monoclinic ordered Cd0.25Zn0.75Se0.75Te0.25 in Cm, No. 8, ε_[010] = -2.4%, uniaxial / Stillinger-Weber (force field) / volume: 25 Å³/atom
trigonal ordered Mg0.25Zn0.75S0.5Se0.5 in P3m1, No. 156 / r²SCAN / lowest optical phonon at the zone centre (negative if imaginary): 45.81 cm⁻¹
hexagonal ordered W0.5Mo0.5S2 in P-6m2, No. 187 / PBE+D3(BJ) / formation energy: -1.0 eV/atom
pyrite-type zinc diselenide in Pa-3, No. 205 / HSE06 / calculated band gap: 1.7 eV
hexagonal WNbAlN3 (tungsten niobium aluminum nitride) in P-62m, No. 189 / PBE / density: 8.802 g/cm³ / mean distance to the nearest neighbour: 1.960 Å / lattice constant a: 5.057 Å / lattice constant c: 5.891 Å
monoclinic GaCuSSe in Cc, No. 9 / PBE / hole mass (harmonic mean over directions): 0.205 m_e / shear modulus (Hill average): 32.22 GPa / Young's modulus (Hill average): 83.33 GPa
orthorhombic palladium silicide (Pd2Si) in Pnma, No. 62 / PBEsol / formation energy: -0.8 eV/atom; vs experimental value: Pd2Si (P-62m): formation enthalpy -240 kJ/mol (298 K)
wurtzite aluminum phosphide in P63mc, No. 186 / MACE-MPA-0+D3(BJ) (machine-learned potential) / volume: 20 Å³/atom
zinc telluride (ZnTe), -1% biaxial strain parallel to (001) / PBE / volume: 29 Å³/atom; vs experimental value: unstrained ZnTe (F-43m): volume 28.22 Å³/atom (diffraction)
tetragonal Co2NiSi6 (cobalt nickel silicide) in I4/mmm, No. 139, +1.6% biaxial strain parallel to (110) / PBE / strain normal to the (110) plane: -1.807 %
rhombohedral ordered Ga0.6In0.4P in R3m, No. 160 / GFN1-xTB (tight binding) / bulk modulus: 71 GPa
ZrVSb2Cl2, sheet / AM05 (remark: doubtful: it includes the strain energy of another functional's geometry) / formation energy: -0.7 eV/atom
orthorhombic NaMnF4 (sodium manganese fluoride) in Cmmm, No. 65 / PBEsol / volume: 13 Å³/atom; vs experimental value: NaMnF4 (P21/c): volume 12.78 Å³/atom (diffraction)
monoclinic BiVS4 (bismuth vanadium sulfide) in P2/m, No. 10, fixed BiVSe4 cell / LDA / density of states within about 0.2 eV of the Fermi level: 0.440 states/eV per atom / largest spin moment on one atom: 0.100 μB / spin polarisation near the Fermi level: 39.52 %
zinc-blende beryllium oxide / SevenNet-0+D3(BJ) (machine-learned potential) / bulk modulus: 232 GPa; vs experimental value: BeO (wurtzite, P63mc): bulk modulus 220.1 GPa
lead selenide (PbSe), ultrathin sheet / optB88-vdW / electron affinity: 3.3 eV